Simulation summary

Q: What does RPBE give for the (10-10) surface plane of YCo<sub>3</sub>B<sub>2</sub> (yttrium cobalt boride) (space group P6/mmm, no. 191) (no spin)?
A: The surface energy σ is 2.12 J/m².

Q: What does r2SCAN give for CaNi<sub>3</sub>ZnAl intermetallic (space group P-6m2, no. 187)?
A: The calculated E<sub>gap</sub> is 0.00 eV.

Task: estimate the r2SCAN+U result for Sr<sub>7</sub>Cu<sub>8</sub>SnO<sub>16</sub> (strontium copper tin oxide) (space group Cm, no. 8).
Answer: largest atomic magnetic moment 0.47 Bohr magnetons, magnetisation μ<sub>0M</sub> 0.06 T, magnitude of the spin polarization at the Fermi level 100 % and min(E<sub>non</sub>-FM) − E<sub>FM</sub> -48.3 meV per magnetic atom

Q: What does r2SCAN give for the (0 0 1) surface plane of Cd<sub>2</sub>SnAs<sub>4</sub> (cadmium tin arsenide) (space group Pnma, no. 62)?
A: The surface energy σ is 0.34 J/m².

In experiments on Si (P63/mmc), the band gap is 1.2 eV (4-layer polytype, optical transmission).
Q: What does HSE06 give for hexagonal diamond Si?
A: The calculated E<sub>gap</sub> is 0.96 eV.

Q: What does G0W0 with spin-orbit coupling give for chalcopyrite CaGeN<sub>2</sub>?
A: The calculated E<sub>gap</sub> is 4.36 eV.

Task: estimate the r2SCAN+rVV10 result for LaRuSi<sub>3</sub> (lanthanum ruthenium silicide) (space group I4mm, no. 107).
Answer: equilibrium crystal shape (ECS) elongation 1.15, flatness of the Wulff construction 1, area fraction of the dominant facet family in the Wulff shape 38 %, mean specific surface energy of the Wulff polyhedron 1.644 J/m², energy of formation of a 5 nm nanocrystal -0.511 eV/atom and sphericity of the Wulff shape 0.96

Q: What does r2SCAN give for the Pd2CeAs2 (103) surface (space group I4/mmm, No. 139)?
A: The E<sub>ad</sub> of C using r²SCAN is 3.308 eV, the DFT-r2SCAN CH<sub>3</sub> adsorption energy is 0.87 eV and the atomic carbon adsorption energy minus CH<sub>3</sub> adsorption energy from the r²SCAN meta-GGA is 2.44 eV.

Task: estimate the r2SCAN result for a neutral V<sub>O</sub> center in Sr<sub>4</sub>Sn<sub>4</sub>O<sub>11</sub> (strontium tin oxide) (space group P1, no. 1) (O-rich).
Answer: formation enthalpy 3.33 eV

Task: estimate the r2SCAN result for Ti2NbO6 (space group P-31m).
Answer: formation enthalpy -3.11 eV/atom

Q: What does r2SCAN give for the (1 1 0) surface plane of LiCu<sub>2</sub>Si (lithium copper silicide) (space group Fm-3m, no. 225)?
A: The surface energy σ is 1.13 J/m².

Q: What does r2SCAN give for Sm (space group Im-3m, no. 229) (no spin)?
A: The formation enthalpy is 0.12 eV/atom.

Task: estimate the r2SCAN result for Sc<sub>3</sub>Ni<sub>2</sub> intermetallic (space group P-1, no. 2).
Answer: average volume per atom 18.0 Å³/atom

Task: estimate the the study of a defect in HSE06 (with r2SCAN+rVV10's lattice and size correction) result for a Br<sub>Te</sub> center in ZnBeTe<sub>2</sub> (zinc beryllium telluride) (space group P-4m2, no. 115).
Answer: donor level below the CBM (HSE06) 0.59 eV, HSE06 defect acceptor level above the VBM 1.91 eV and depth of the deepest CTL from the closest band edge (HSE06 hybrid functional) 0.59 eV

Task: estimate the HSE06 with spin-orbit coupling where it matters, over all directions result for ZrOSe (space group P213).
Answer: electron band mass 0.98 mₑ

Task: estimate the the study of adsorption in HSE06+D4 (starting from r2SCAN's structures) result for the (1 1 0) surface plane of Sc<sub>3</sub>Ga<sub>5</sub>O<sub>12</sub> (scandium gallium oxide) (space group Ia-3d, no. 230).
Answer: ΔE<sub>ads</sub> of F (HSE06-D4) -0.267 eV

Task: estimate the HSE06 result for CdHg<sub>2</sub>TeSe<sub>2</sub> (space group Imm2, no. 44).
Answer: calculated E<sub>gap</sub> 0.28 eV

Q: What does evGW0 give for BaZn<sub>2</sub>O<sub>3</sub> (barium zinc oxide) (space group Immm, no. 71)?
A: The calculated E<sub>gap</sub> is 3.86 eV.

Task: estimate the r2SCAN result for KTlO (potassium thallium oxide) (space group C2/m, no. 12).
Answer: ε<sub>elec</sub> from r2SCAN 4.70

Task: estimate the r2SCAN+rVV10 result for TeSe<sub>2</sub>O<sub>6</sub> (space group P2<sub>1</sub>/c, no. 14).
Answer: density 4.44 g/cm^3, E<sub>hull</sub> (compound itself excluded from the hull) 78 meV atom⁻¹ and cohesion energy 3.56 eV/atom

Q: What does r2SCAN+rVV10 give for Hg<sub>2</sub>InBr (mercury indium bromide) (space group Cmcm, no. 63)?
A: The density is 8.75 g/cm^3, the cohesion energy is 1.75 eV/atom and the total density of states (TDOS) at E<sub>F</sub> is 0.11 per eV per atom.

Q: What does r2SCAN give for the (0 2 1) surface plane of La<sub>3</sub>AgSn<sub>3</sub> intermetallic (space group Cmcm, no. 63)?
A: The electron work function is 2.61 eV.

Task: estimate the evGW0 from r2SCAN result for Sn<sub>2</sub>Li<sub>4</sub>Si<sub>3</sub>O<sub>12</sub> (space group R-3c, no. 167).
Answer: minimum vertical QP gap in eigenvalue-only self-consistent GW with fixed W (evGW0) 7.06 eV

Q: What does r2SCAN give for the (1 0 -1) surface plane of Ta<sub>2</sub>NbC<sub>2</sub> (tantalum niobium carbide) (space group C2/c, no. 15)?
A: The E<sub>ad</sub> of F using r²SCAN is -2.457 eV.

Task: estimate the r2SCAN result for CaSbO3 (space group R3).
Answer: calculated E<sub>gap</sub> 2.44 eV

Q: What does HSE06 give for beta-Li<sub>3</sub>AsO<sub>4</sub>?
A: The calculated E<sub>gap</sub> is 6.55 eV.

In the lab, V8C7 (P4332) shows a density of 5480 kg/m³ (cubic).
Task: estimate the LDA result for V8C7 (space group P4332).
Answer: density 5.96 g/cm^3, E<sub>hull</sub> (compound itself excluded from the hull) 3 meV atom⁻¹ and total density of states (TDOS) at E<sub>F</sub> 0.46 per eV per atom

Task: estimate the r2SCAN result for CuAl2-type Sn<sub>2</sub>Fe(3 1 2).
Answer: surface energy σ 0.86 J/m²

Q: What does RPA on RPBE's orbitals, for r2SCAN's lowest face give for CaB<sub>6</sub> (calcium boride) (space group Pm-3m, no. 221)?
A: The RPA surface energy is 2.22 J/m².

Task: estimate the r2SCAN+U result for Ca<sub>8</sub>TaMo<sub>15</sub>O<sub>32</sub> (calcium tantalum molybdenum oxide) (space group C2, no. 5).
Answer: net magnetic moment μ 0.02 Bohr magnetons per atom

Task: estimate the r2SCAN result for Pd3PrS4 (space group Pm-3n, No. 223).
Answer: G-modulus 36 GPa and Young's modulus 96 GPa

Task: estimate the r2SCAN result for Y3Si5 (space group Fdd2).
Answer: density 4.19 g/cm^3, E<sub>hull</sub> (compound itself excluded from the hull) 7 meV atom⁻¹, cohesion energy 5.18 eV/atom and total density of states (TDOS) at E<sub>F</sub> 0.39 per eV per atom